Calculated properties

compound; space group; case; expt.; functional; result
Ti2Ni3Zn; P63/mmc; (10-12) surface, slab: large; -; r2SCAN; DFT-r2SCAN adsorption energy of atomic oxygen -2.146 eV
C40 TaSi2; -; -; bulk modulus 192.5 GPa (295 K, resonant ultrasound spectroscopy); r2SCAN; bulk modulus B_0 196 GPa
TaTiSe4; P2/m, monoclinic; -; -; r2SCAN+rVV10; magnetic moment 0.00 μB/atom
WSb2O6; P-1; -; -; the study of doping limits (r2SCAN, against HSE06's band edges); "upper limit of the Fermi level under n-type doping, measured down from the CBM -0.32 eV; p-type pinning level E_pin − E_VBM 0.96 eV; lower of the n-type and p-type doping limits -0.32 eV"
CaMgAg; Pnma; (101) surface; -; r2SCAN+rVV10; specific surface energy 0.81 J/m2
GaAcN; R-3m, rhombohedral; -; -; r2SCAN; volume 21.1 A^3/atom
FeSb2; Pnnm, orthorhombic; -; volume 20.32 Å³/atom (diffraction); r2SCAN+rVV10; volume 20.8 A^3/atom
wolframite TaInO4; -; start: r²SCAN; -; GW (G0W0 from r2SCAN); computed band gap 5.70 eV
Cd3Ga2Te6; C2; neutral Te vacancy; -; r2SCAN+rVV10; total magnetic moment change ΔM upon vacancy formation 0.00 Bohr magnetons
PbTe3; P21/m, monoclinic; -; -; optB86b-vdW; "density 6.97 g cm⁻³; energy relative to the most stable decomposition products 107 meV atom⁻¹"
WAl2O6; P-31m, trigonal; -; -; HSE06; volume 9.2 A^3/atom
Sc3CuGa2; Cmcm; -; -; r2SCAN; "density 4.96 g cm⁻³; energy relative to the most stable decomposition products 62 meV atom⁻¹; cohesive energy 4.12 eV atom⁻¹; density of states at the Fermi level 0.65 per eV per atom"